First-principles data

| Crystal | Symmetry | System | Functional | Result | measured |
|---|---|---|---|---|---|
| Ta2RuCo2Ni3 | Amm2 | - | PBEsol | heat of formation -0.3 eV per atom | - |
| Ag2CdSiS4 | Pmn2_1 | W_Cd, substitution level 1/4 | PBEsol | calculated largest spacing between adjacent energy levels near the Fermi level 0.518 eV; calculated highest occupied to lowest unoccupied eigenvalue gap 0.000 eV | undoped Ag2CdSiS4 (Pmn21): band gap 2.56 eV (powder, diffuse reflectance) |